DFT results

the (11-20) Ga2AlSb3 surface [P3m1, No. 156] (6.6 Å film) was studied in DFT (PBE), where its electron affinity equals 4.59 eV.

Sn_Cd in Na2CdPb [F-43m, No. 216] (1 in 8) was studied in DFT (PBE), where its D(E) averaged from about 0.4 eV below to about 0.4 eV above E_F equals 0.269 states/eV per atom.

N_O (site 5 of 6) in MgCdZnO3 [P3m1, No. 156] (1 in 18) was studied in HSEsol, where its calculated largest energy gap near the Fermi level equals 0.858 eV, its calculated energy of the lowest unoccupied state relative to the highest occupied state equals 0.000 eV, its total magnetic moment per cell equals 1 Bohr magnetons and its maximum local spin moment equals 0.602 Bohr magnetons.

CuAu-ordered InGaP2 [P-4m2] was studied in MACE-MPA-0 (machine-learned potential), where its transverse sound velocity v_t of the polycrystalline aggregate equals 2.901 km/s and its Debye temperature from elastic constants equals 335.1 K.

Within DFT (r2SCAN), LiMnAs [P4/nmm, No. 129] (remark: not the ground state) is found to have a D(E) averaged from about 0.2 eV below to about 0.2 eV above E_F of 0.562 states/eV per atom, a degree of spin polarisation around E_F of 4.70 % and a maximum local spin moment of 3.247 Bohr magnetons. Experimentally, LiMnAs (tetragonal, antiferromagnetic, P4/nmm) has an ordered moment of 3.72 μB (for Mn, 1.6 K, neutron powder diffraction).

Within rigid-ion Morse (force field), Sn3Si2GeO12 [P2] is found to have a mean atomic volume of 15.2 Å3/atom.

Within DFT (PBE), AlBP2 [Cm, No. 8] is found to have a density of states at the Fermi level of 0.166 states/eV per atom.

InAlAsSb [R3m] was studied in DFT (PBE), where its mean atomic volume equals 29.9 Å3/atom.

K4NaCl5 [C2/m, No. 12] was studied in DFT (PBEsol), where its a equals 14.33 Å, its b-axis lattice constant equals 4.307 Å and its cell length c equals 10.59 Å.

Within rev-vdW-DF2, Se_S⁰ in TaMoS2Se2 [P-6m2, No. 187] (24-atom cell, from the pure elements) (remark: doubtful: it includes the strain energy of another functional's geometry) is found to have a formation energy of 0.78 eV.

A 2D form of CuInTe2 [P-4m2, No. 115] (1 layer) was studied in PET-OMat-S+D3(BJ) (machine-learned potential), where its heat of formation equals 0.05 eV/atom.

Within DFT (PBE), the (11-20) AuCuSn2 surface [P-3m1, No. 164] (6.5 Å film) is found to have a surface energy of 0.72 J/m2.